- AlBNP [Pmc21, no. 26], ε_biax = +3% in the (001) plane: r²SCAN atomic volume 12.0 Å³ per atom
- Pb3CdS2Se2 [R3m]: DFT-LDA calculated Eg^dir 0.264 eV
- KBC [P63/mmc]: r²SCAN formation energy per atom 0.12 eV/atom
- Zr2PdNi3Al2 [P3m1]: EAM (force field) (remark: without LO-TO splitting) highest Γ-point phonon frequency 298 cm-1
- KScTe2 [R3m, no. 160]: GW (G0W0 from r²SCAN) calculated E_gap 2.39 eV
- Mg3MnFe2Pt6 [Cmmm]: r²SCAN (remark: not the ground state) density of states N(E) averaged over approximately EF ± 0.4 eV 0.391 states/eV per atom, spin polarisation in the vicinity of the Fermi level -45.28 %, largest normal-mode wavenumber at the simulation cell's Brillouin-zone center 317.3 cm-1, maximum local spin moment 4.098 μ_B, enthalpy of mixing ΔH_mix from the P4/mmm end members MgFePt2 and MgMnPt2 1.156 meV/atom
- chalcopyrite CdGeP2 [I-42d], -3% biaxial strain in the (110) plane: HSE (remark: without LO-TO splitting) highest Γ-point phonon frequency 415 cm-1
- BaSrTa2O6 [P4/mmm], +1.2% shear strain between [001] and [110]: GGA-PBEsol EPC constant λ 0.232, electron mean free path (EMFP) at room temperature 16.16 nm
- As3In4N [Amm2, no. 38], ε_biax = -2.25% in the (001) plane: v2-sregTM density of states N(E) averaged over approximately EF ± 0.2 eV 0.131 states/eV per atom
- Ir3Rh3TaV2Zn3 [Imm2, no. 44]: HSE atomic volume 13.8 Å³ per atom
- BiGa3S2Te4 [R3m, no. 160]: rVV10 atomic volume 27.2 Å³ per atom
- SnTiPtSe6 [R3]: rSCAN (remark: doubtful: it includes the strain energy of another functional's geometry) formation energy per atom -0.66 eV/atom
- CdGaZr6 [Pm-3, no. 200]: GGA-PBEsol atomic volume 20.6 Å³ per atom
- Mg2CoZn2Cu [C2/m]: GGA-PBEsol (remark: without LO-TO splitting) highest Γ-point phonon frequency 319 cm-1
- BaCl3Cs [P4/mbm, no. 127]: MS1 atomic volume 41.2 Å³ per atom
- AuCu3 [I4/mmm, no. 139]: PET-MAD-S 1.6 (machine-learned potential) atomic volume 13.1 Å³ per atom [experiment: AuCu3 (Pm-3m): volume 13.08 Å³/atom (diffraction)]
- CaGeTe2 [Pm, no. 6]: SCAN+rVV10 formation energy per atom -0.91 eV/atom
- AgTi4ZnZr6 [I4/mmm, no. 139]: r²SCAN lowest zone-center optical phonon frequency (negative if imaginary) 75.66 cm-1
- HfWTi2C4 [R3m]: r²SCAN+SOC atomic volume 10.7 Å³ per atom
- AlAsPTl [R3m, no. 160]: DFT-LDA calculated Eg^dir 0.226 eV
- La6Cu3Ni [Amm2], +0.5% uniaxial strain along [010]: vdW-DF3-opt2 (remark: doubtful) density of states N(E) averaged over approximately EF ± 0.2 eV 1.098 states/eV per atom
- Ag3Cu [P-6m2, no. 187]: PET-OMat-S (machine-learned potential) (remark: without LO-TO splitting) highest Γ-point phonon frequency 189 cm-1
- Al2Ga2In3Sb7 [I-4m2, no. 119]: PET-MAD-S 1.6+D3(BJ) (machine-learned potential) atomic volume 31.1 Å³ per atom
- InAlO3 [R3m], +0.5% uniaxial strain along [11-20]: GGA-PBEsol strain-induced change in total energy 0.151 meV/atom, uniaxial stress σ (positive in tension) 1.011 GPa